r²SCAN gives MgHf4N5 [I4/m] a magnetic moment of 0.00 μB per atom. HSE predicts that orthorhombic Na₂La₂Ag(BO₃)₃ [Amm2, #38] has a calculated least direct gap of 4.77 eV. r²SCAN gives the trigonal LaCu₃As₂ (011̄2) surface [P3̄m1, #164] a work function of 3.91 eV. HSE gives α-calcium silicon nitride a calculated band gap of 4.87 eV. Experimentally, it has an optical gap of 4.5 eV (at an unstated temperature, by diffuse reflectance). HSE gives Ca3Zn3Te2O12 [Ia-3d] a calculated band gap of 4.23 eV. r2SCAN+rVV10 gives monoclinic Sc₂ZrTe₄ [P2₁/m, #11] a magnetic moment of 0.00 μB per atom. r2SCAN+rVV10 gives monoclinic Cs₂Cu₂TiGeO₆ [Cm, #8] a volume of 19.6 Å³ per atom. HSE predicts that tetragonal scheelite bismuth vanadium tetraoxide [I4₁/a, #88] has a calculated least direct gap of 3.37 eV.